Simulation summary

[r²SCAN] zircon-type LuPO4 (space group No. 141), uniaxial strain ε = +3% along [001] (remark: without LO-TO splitting): maximum zone-center phonon frequency (no LO-TO splitting) = 1053 1/cm; vs measured: unstrained LuPO4 (I41/amd): highest zone-centre phonon 1067 cm⁻¹ (295 K, micro-Raman)
[HSE] HfRuGa5 (space group No. 123): minimum optical phonon frequency ω_min at the Γ point (imaginary modes negative) = 91.75 1/cm
[MACE-MPA-0 (machine-learned potential)] Pb6CdTe7 (space group No. 139) (remark: without LO-TO splitting): maximum zone-center phonon frequency (no LO-TO splitting) = 127 1/cm
[GGA-PBEsol] NbFe4Pd (space group No. 216): bulk elastic modulus = 221 GPa